DFT results

[r²SCAN] orthorhombic KO [Cmce, orthorhombic]: average volume per atom = 18.9 Å3/atom [measured: volume 19.10 Å³/atom (diffraction)]
[GGA-PBEsol] orthorhombic ordered CaCd₀.₅Zn₀.₅SeS [Pmm2, orthorhombic], superlattice period 1 + 1 (remark: doubtful): hole effective mass m_h* harmonically averaged over directions = 1.767 m₀
[HSE] orthorhombic Ti₂AgAu [Pmm2, orthorhombic], superlattice period 1 + 1: E_form = -0.21 eV atom⁻¹
[HSE06+D3] Po₂Bi₂S, two-dimensional (2D) nanosheet: ionization potential = 5.24 eV
[GGA-PBEsol] rhombohedral ordered Mg₂Zn₁.₅Cd₁.₅Co [R3̄m, rhombohedral], superlattice period 2 + 2 (remark: doubtful): highest spin magnetic moment among all atomic sites = 0.754 Bohr magnetons
[HSE] trigonal Ba₃STe₂ [P3̄m1, trigonal]: theoretical band gap = 2.33 eV
[r²SCAN] Ir3SiGe [P2/c], 2 + 2 superlattice: average DOS within approximately ±0.4 eV of the Fermi level = 0.222 states/eV per atom
[r²SCAN] tetragonal FeCo₂Pt₂Pd₃ [P4/nmm, tetragonal], superlattice period 2 + 2 (remark: doubtful: it includes the strain energy of another functional's geometry): E_form = -0.07 eV atom⁻¹
[PBEsol+DMFT] ZrTaV2GeSi [P4mm], 1 + 1 superlattice: maximum PM-phase persistent d-shell moment = 0.146 Bohr magnetons, maximum equal-time d-shell moment = 1.821 Bohr magnetons, quasiparticle mass enhancement factor m*/m_b = 1.128
[GGA-PBEsol] TmPdSb [F-43m]: average volume per atom = 23.0 Å3/atom
[GGA-PBEsol] orthorhombic MgCu₂SnSe₂S₂ [P222, orthorhombic], superlattice period 2 + 2: average DOS within approximately ±0.4 eV of the Fermi level = 0.231 states/eV per atom
[r²SCAN] tetragonal ordered MnAl₀.₅In₀.₂₅Ga₀.₂₅ [P4/mmm, tetragonal], superlattice period 1 + 1: average DOS within approximately ±0.4 eV of the Fermi level = 0.615 states/eV per atom, near-E_F spin polarization = -33.31 %, highest spin magnetic moment among all atomic sites = 3.459 Bohr magnetons
[DFT-LDA] BaCuAs [Cmcm] (remark: doubtful: it includes the strain energy of another functional's geometry): E_form = -0.66 eV atom⁻¹
[MACE-MPA-0 (machine-learned potential)] trigonal ordered Ga₀.₅Al₀.₅P₀.₇₅Sb₀.₂₅ [P3m1, trigonal]: shear modulus (VRH average) = 35.41 GPa, E_VRH = 92.10 GPa, C11 = 119.3 GPa, C12 = 52.89 GPa, C13 = 49.58 GPa, C33 = 152.4 GPa
[WC] cubic FeCoPt₆ [Fm3̄m, cubic], superlattice period 1 + 1: average DOS within approximately ±0.4 eV of the Fermi level = 1.189 states/eV per atom, near-E_F spin polarization = -41.55 %, highest spin magnetic moment among all atomic sites = 3.248 Bohr magnetons
[GGA-PBEsol] triclinic AsPTe₂S₄ [P1, triclinic], superlattice period 1 + 1: E_form = -0.02 eV atom⁻¹
[r²SCAN] monoclinic ordered Zr₀.₅Ti₀.₅Ge₂ [P2/c, monoclinic], superlattice period 2 + 2: average volume per atom = 17.0 Å3/atom
[HLE17] trigonal Zr₃Ti₃CN₂ [P31m, trigonal], superlattice period 1 + 1: theoretical band gap = 0.00 eV
[r²SCAN] cubic TiNbCo₄ [F4̄3m, cubic], superlattice period 1 + 1: net spin moment = 0.89 μB per atom
[GGA-PBEsol] cubic Fe₂CoGa [F4̄3m, cubic]: average DOS within approximately ±0.4 eV of the Fermi level = 0.834 states/eV per atom, near-E_F spin polarization = -16.91 %, highest spin magnetic moment among all atomic sites = 2.520 Bohr magnetons
[r²SCAN] Cu3Sn [P63/mmc]: D_calc = 9.117 g/cm³, mean nearest-neighbour distance = 2.613 angstrom, unit cell dimension a = 5.529 angstrom, cell length c = 4.257 angstrom, average distance from Cu to its 12 nearest neighbors = 2.703 angstrom [measured: Cu3Sn (orthorhombic Cu3Ti type, Pmmn): density 8.9 g/cm³]
[r²SCAN] TiIrRh [P2/m], 1 + 1 superlattice: D_calc = 13.18 g/cm³, mean nearest-neighbour distance = 2.661 angstrom, unit cell dimension a = 5.383 angstrom, cell length b = 3.887 angstrom, cell length c = 8.544 angstrom, angle β between the conventional lattice vectors a and c = 104.8 °
[GGA-PBEsol] wurtzite GaP: shear modulus (VRH average) = 52.58 GPa, E_VRH = 130.7 GPa, C11 = 161.7 GPa, C12 = 53.43 GPa, C13 = 35.65 GPa, C33 = 188.8 GPa [measured: GaP (F-43m): shear modulus 55.3 GPa (isotropic average of measured elastic constants), Young's modulus 139 GPa (polycrystal, 298 K)]
[GGA-PBEsol] rhombohedral ZnSbP [R3m, rhombohedral]: average volume per atom = 19.9 Å3/atom